DFT results

## Sn3Se4 [R-3m]
r2SCAN+rVV10 results
bulk elastic modulus: 39 GPa

## Sc2NbNi9 [P4/mmm], (112) surface
r2SCAN results
γ_surf: 2.25 J/m²

## CaMg2Bi2 [P-3m1]
the RPA on formation and cohesion (on r2SCAN's orbitals) results
formation energy in the random phase approximation: -0.70 eV per atom
RPA atomization energy per atom: 2.57 eV per atom

## Ag2SiS3 [Cmc21]
r2SCAN results
total magnetic moment per atom: 0.00 μ_B/atom

## (NO)(BrF4) [I4cm]
diffusion Monte Carlo on cohesion (with LDA's fixed nodes) results
atomisation energy per atom calculated with diffusion QMC: 2.31 eV per atom

## Ca3Pd [Pnma]
r2SCAN results
rigidity modulus: 14 GPa
Young's modulus (Y): 36 GPa

## Ca4Mg3H14 [P-62m], (11-20)-oriented surface
r2SCAN results
γ_surf: 0.70 J/m²

## hexafluoroethane (C2F6) [C2/m]
r2SCAN+D4 results
V/N: 12.1 A^3/atom

## Fe3NiP2 [P-62m], (20-21)-oriented surface
r2SCAN results
γ_surf: 1.74 J/m²

## antiperovskite Sr3PN [Pm-3m]
HSE06 results
calculated E_g (direct): 1.33 eV

## LiCa2C3H [P4/mbm]
r2SCAN+rVV10 results
bulk elastic modulus: 81 GPa

## Sr2FeAlO6 [P4/mmm]
r2SCAN+U results
density ρ: 5.31 g cm⁻³
ΔE vs. competing phases: 42 meV/atom
density of states at the Fermi energy: 0.27 per eV per atom

## CrMoF6 [R-3]
r2SCAN+U results
V/N: 12.9 A^3/atom

## ordered ZnGeAs1.5P0.5 [C2]
r2SCAN results
rigidity modulus: 47 GPa
Young's modulus (Y): 115 GPa

## lonsdaleite silicon
LAK results
total magnetic moment per atom: 0.00 μ_B/atom

## Sr2CeTaO6 [C2/m]
r2SCAN+U results
E_form: -3.47 eV per atom

## BaSr2Sb2O8 [R-3m]
r2SCAN results
total magnetic moment per atom: 0.00 μ_B/atom

## Fe5GaAl4 [P4/mmm], no spin
r2SCAN results
V/N: 11.5 A^3/atom

## LiCoMnO4 [Imma]
r2SCAN results
total magnetic moment per atom: 0.00 μ_B/atom

## Nd3Th8 [R-3m]
r2SCAN results
remark: 4f moments left out
total magnetic moment per atom: 0.00 μ_B/atom

## Hf3MnN [Cmcm], double counting: fixed, kelvin: 600
r2SCAN+DMFT at 600 K with a fixed double counting results
spectral weight on magnetic ions normalised to the total at the poorer edge of the DMFT energy gap, assigned 0 if there is no gap or a broad band sets it: 0.00 %

## Zr2ON2 [C2/m], (401) surface
r2SCAN results
γ_surf: 1.38 J/m²

## Na4RuO4 [P-1]
r2SCAN results
density ρ: 3.38 g cm⁻³
ΔE vs. competing phases: 88 meV/atom
cohesive energy: 3.85 eV per atom

## TmTe5 [Cmcm]
r2SCAN+rVV10 results
remark: 4f moments left out
total magnetic moment per atom: 0.00 μ_B/atom

## Ba2NbVO6 [I4/mmm], (112) surface
r2SCAN results
γ_surf: 1.25 J/m²

## Sb2C4O5F12 [C2/c]
r2SCAN+D4 results
V/N: 13.9 A^3/atom
observed: volume 14.76 Å³/atom (diffraction)

## orthorhombic La2CoO4
r2SCAN+U results
total magnetic moment per atom: 0.00 μ_B/atom

## GaV2MoO6 [R3]
r2SCAN results
density ρ: 5.86 g cm⁻³
cohesive energy: 5.73 eV per atom

## CoAuSe4 [P2/m]
r2SCAN results
E_form: -0.22 eV per atom

## Zr5S2 [C2/c], (30-1)-oriented surface
r2SCAN results
E_vac − E_F: 3.47 eV

## GaAlTe3 [Cc]
r2SCAN+rVV10 results
V/N: 31.4 A^3/atom

## ReRh2Pt2 [C2/m]
r2SCAN results
E_form: -0.11 eV per atom